DFT results

[PBE+D3(BJ)] WS2 in P63/mmc, sheet, 2 layers: CBM depth below vacuum = 3.88 eV; vs measured: WS2 (R3m): electron affinity = 3.62 eV (film, 1 layer, inverse photoemission with UPS)
[LDA] rock salt NTi, Sn atom occupying a Ti lattice site, 1 out of 16 (remark: doubtful: it includes the strain energy of another functional's geometry): substitutional energy = 7.21 eV
[HSE06@PBE] Cl6Mg2Zn, two-dimensional (2D) nanosheet: CBM depth below vacuum = 2.78 eV
[PBE] S in P3_121, trigonal, substitutional Br, 1 out of 27: net spin magnetisation per cell = 1 Bohr magnetons, largest atomic spin magnetic moment = 0.138 Bohr magnetons
[PBE] ordered Ga0.5Al0.5Bi in P1, triclinic, P atom occupying a Bi lattice site (site 6 of 6), 1 out of 12: lattice constant a = 4.490 Å, unit-cell edge length b = 7.376 Å, length of lattice vector c = 11.86 Å, mean dopant–neighbour distance over the 4 closest atoms = 2.481 Å, ΔV/V (per-atom volumes) = -3.914 %
[PBE] AlGa2N3 in P3m1, trigonal, neutral interstitial N, 36-atom simulation cell: calculated largest eigenvalue gap in the neighborhood of the Fermi level = 0.830 eV, calculated energy separation between the highest filled and lowest empty states = 0.548 eV; vs measured: AlGa2N3 (alloy, P63mc): band gap = 4.09 eV (film, photoluminescence peak)
[PBEsol] Cd2HgS5Zn2 in R3m, rhombohedral, (11-20) face, d_slab = 6.0 Å: ionization energy = 6.02 eV
[WC] Mo3S5Se, two-dimensional (2D) nanosheet (remark: doubtful): ionization energy = 6.02 eV
[PBE] K in Im-3m: volume = 72.0 Å3/atom; vs measured: volume = 72.23 Å³/atom (78 K, diffraction)
[r²SCAN+rVV10] FePdSi4 in R-3m, (11-20) surface, 7.5 Å film: DOS within ~0.2 eV of EF = 0.491 states/eV per atom
[r2SCAN] Al2As5In4Sb in P1, triclinic: lattice constant a = 4.267 Å, unit-cell edge length b = 7.402 Å, length of lattice vector c = 11.29 Å
[PBEsol] O2Sn in P3_121, trigonal, (0001) face, d_slab = 12.8 Å: CBM depth below vacuum = 5.99 eV; vs measured: O2Sn (P42/mnm): electron affinity = 4.45 eV